DFT results

When LaZnAsN (space group R3m) is calculated with GGA-PBEsol, the D(E) averaged from about 0.2 eV below to about 0.2 eV above E_F is 0.844 states/eV per atom, the average Fermi velocity is 2.615 10⁵ m/s, the G_H is 22.63 GPa, the E_VRH is 61.99 GPa, the C11 is 117.0 GPa and the C12 is 90.55 GPa. When trigonal SrPbSO6 (space group P312, trigonal) is calculated with r²SCAN, the softest optical mode frequency at q = 0 (negative if unstable) is 64.59 cm-1. When unstrained BP (F-43m) is measured, the volume is 11.77 Å³/atom (diffraction). When cubic boron monophosphide (uniaxially strained by -2% along [110]) is calculated with HSE, the average volume per atom is 11 Å³ per atom. We ran vdW-DF3-opt2 on rhombohedral Pb2Cd2S3Te (space group R3m, rhombohedral) and found that its average volume per atom is 32 Å³ per atom. When cubic cobalt mononitride (space group F-43m, cubic) (at 12 gigapascals) is calculated with HISS, the D(E) averaged from about 0.2 eV below to about 0.2 eV above E_F is 0.584 states/eV per atom and the average Fermi velocity is 5.900 10⁵ m/s. When 3R-MoSe2 (space group R3m) (+1% uniaxial strain along [1-100]) is calculated with rVV10, the energy relative to the unstrained structure is 0.947 meV/atom and the uniaxial normal stress (compression negative) is 1.420 GPa. We ran HSE on tetragonal FeCuN (space group P4/nmm, tetragonal) (at 4 gigapascals) and found that its total magnetic moment per atom is 1.4 Bohr magnetons per atom. When trigonal ZrTiC2 (space group P-3m1, trigonal) (in the unit cell of ZrTiN2) is calculated with GGA-PBEsol, the phonon-limited in-plane resistivity ρ_ab at 300 K is 27.81 μΩ-cm, the phonon resistivity ρ_ph parallel to c at T = 300 K is 17.80 μΩ-cm, the total EPC strength λ is 0.269 and the electron mean free path (EMFP) at 300 K is 13.76 nm.